1. Ti2N (space group Cmcm): hybrid DFT (HSE06) calculated band gap 0.00 eV
2. Na3PS4 (space group Pmn2_1): hybrid DFT (HSE06) calculated band gap 3.98 eV; vs experimental value: Na3PS4 (P-421c): band gap = 4.05 eV (powder, UV-vis diffuse reflectance)
3. NiB (space group P63/mmc): hybrid DFT (HSE06) calculated band gap 0.00 eV; vs experimental value: NiB (Cmcm): band gap = 0 eV (metallic, no gap)
4. BSe (space group R-3m), in the unit cell of BS: PBEsol+D3(BJ) (remark: doubtful: a control may not isolate what it is meant to, or may not be quite as described) calculated band gap 1.76 eV